[PBE0] Be2HgSSe2 [Cmc21]: computed direct band gap = 3.534 eV, Hill shear modulus = 40.58 GPa, polycrystalline Young's modulus (Hill) = 102.8 GPa, Hill-averaged Poisson ratio = 0.267, vL (polycrystal) = 4.669 km/s, transverse acoustic velocity vT in polycrystalline form = 2.633 km/s
[LDA] BaAgZn₂ [R3̄m]: DOS within ~0.2 eV of EF = 0.664 states/eV per atom, average band velocity magnitude at EF = 5.226 10⁵ m/s
[optB88-vdW] W2GaC [P63/mmc], at 6 GPa: average volume per atom = 13.3 A^3/atom
[r²SCAN] In₅N₂As₂Sb [R3m]: lattice parameter a = 4.037 Å, c-axis length = 51.08 Å, ρ_calc = 6.038 g/cm³, mean nearest-neighbor separation = 2.380 Å
[r²SCAN] CaPtGe [Imm2], at 4.5 GPa: lowest q = 0 optical phonon frequency ν_opt (minus sign if imaginary) = 81.73 cm⁻¹
[TM] Ca₂Au [I4/mmm]: ΔHf = -0.43 eV/atom
[rVV10] H [Pa3̄], at 3 GPa (remark: doubtful: two programs disagree under rVV10): average volume per atom = 6.5 A^3/atom
[PBEsol+D3(BJ)] P [R3̄m]: lowest q = 0 optical phonon frequency ν_opt (minus sign if imaginary) = 60.03 cm⁻¹
[WC] face-centered cubic Pb: computed band gap = 0.00 eV [expt.: band gap 0 eV (a metal, no gap)]
[r²SCAN] In₄N₃As [Pm]: average As-site bond length (4 nearest neighbors) = 2.536 Å
[HSE06] Ba₅Ta₄O₁₅ [P3̄m1], +3% biaxial strain in the (0001) plane, other dimensions held: computed band gap = 4.43 eV [expt.: unstrained Ba5Ta4O15 (P-3m1): band gap 3.98 eV (powder, UV-vis diffuse reflectance)]
[r²SCAN] In [I4/mmm], -1% uniaxial strain along [001]: (ρλ)_ab = 7.574 10⁻¹⁶ Ω m², c-axis resistivity–mean free path product = 6.719 10⁻¹⁶ Ω m²
[PBEsol] BaZrP2O8 [P-3m1]: average volume per atom = 14.9 A^3/atom
[PET-OMat-S (machine-learned potential)] La₂PtPdP₂ [P6̄m2], -1% biaxial strain in the (0001) plane: strain energy Es = 2.840 meV atom⁻¹, direction-averaged in-plane stress σip (positive for tension) = -2.156 GPa
[r²SCAN] Co₂AlSi₂ [P3̄m1], -0.75% biaxial strain in the (10-10) plane: DOS within ~0.2 eV of EF = 0.283 states/eV per atom, strain energy Es = 1.914 meV atom⁻¹, direction-averaged in-plane stress σip (positive for tension) = -3.438 GPa
[r²SCAN] In₄AlP₄As [Imm2], +3% biaxial strain in the (010) plane (remark: without LO-TO splitting): highest-frequency Γ mode without LO–TO splitting = 379 cm⁻¹